Simulation summary

formula  symmetry  case  theory  remark  ionization potential [eV]  experimental value
cubic Ag2O  Pn-3m  (111) surface, 8.1 Å film  HSE06  -  5.8  -
BiSbSTe2  C2/m  sheet, 1 layer  PBE+D3(BJ)  -  5.1  -
Sb8Se6Te3S3  -  2D sheet  LDA  doubtful  5.1  -
orthorhombic Ba6SiGeI4  Fdd2  (0 1 0)-oriented surface, film thickness 7.1 Å  PW91  -  2.0  -
NaNbO3  R3c  (11-20) surface, 8.1 Å film  PBE  -  7.2  -
hexagonal KCaCO3F  P-6m2  (11-20)-oriented surface, film thickness 12.9 Å  HSE06  -  7.0  -
monoclinic CdHgZnS3  Cm  (0 1 0)-oriented surface, film thickness 4.1 Å  HSE06@PBE  -  6.6  -
trigonal InGaSb2  P3m1  (11-20)-oriented surface, film thickness 4.5 Å  HSE06  -  5.4  -
rhombohedral In2NP  R3m  (11-20)-oriented surface, film thickness 7.6 Å  LDA  -  5.3  -
rhombohedral MgCdSSe  R3m  (11-20)-oriented surface, film thickness 8.3 Å  PBEsol  -  6.2  -
chalcopyrite CuInSe2  I-42d  (110) surface, 6.1 Å film  HSE06  -  5.8  CuInSe2 (I-42d): ionisation energy 5.65 eV (single crystal, (011) face, photoelectron spectroscopy)
InAlN2  Cm  (010) surface, 6.6 Å film  BLYP+D3  -  5.0  -
trigonal In2GaAlN4  P3m1  (11-20)-oriented surface, film thickness 8.4 Å  LDA  -  5.6  -
rhombohedral BiSbSeTe2  R3m  2D sheet, 2-layer stack  r2SCAN+D3(BJ)  doubtful  4.9  -
corundum-type indium oxide  R-3c  (0001)-oriented surface, film thickness 9.7 Å  HSE06@PBE  -  7.7  In2O3 (Ia-3): ionisation energy 8.15 eV
wurtzite ZnTe  P63mc  (11-20) surface, 8.6 Å film  PBE  -  5.3  ZnTe (F-43m): ionisation energy 5.79 eV